r²SCAN predicts that the (110) surface of Mg3Sc4Cu (P4/mmm) (4.6 Å film) has a calculated E$_{gap}$ of 0.00 eV. HISS gives the (100) surface of CaNi2In2 (I4/mmm) (4.3 Å film) a calculated E$_{gap}$ of 0.00 eV. GGA-PBEsol gives the (100) surface of MgSnFeF6 (C2) (7.9 Å film) a calculated E$_{gap}$ of 0.36 eV. HSE06 gives the (11-20) surface of CsScMnBr6 (P312) (10.2 Å film) a calculated E$_{gap}$ of 3.92 eV. r²SCAN predicts that Zr3Pd3PtAs4 (Cm) has a calculated E$_{gap}$ of 0.79 eV. r²SCAN predicts that the (110) surface of AgCu2GaS4 (Pmn21) (9.7 Å film) has a calculated E$_{gap}$ of 0.00 eV. HSE06 predicts that ThCr2Si2-type Fe2ErGe2 has a calculated E$_{gap}$ of 0.00 eV. Experimentally, it has a band gap of 0 eV (metallic, no gap). MGGAC predicts that the zirconium indium carbide Zr$_6$InC (No. 148) has a calculated E$_{gap}$ of 0.00 eV.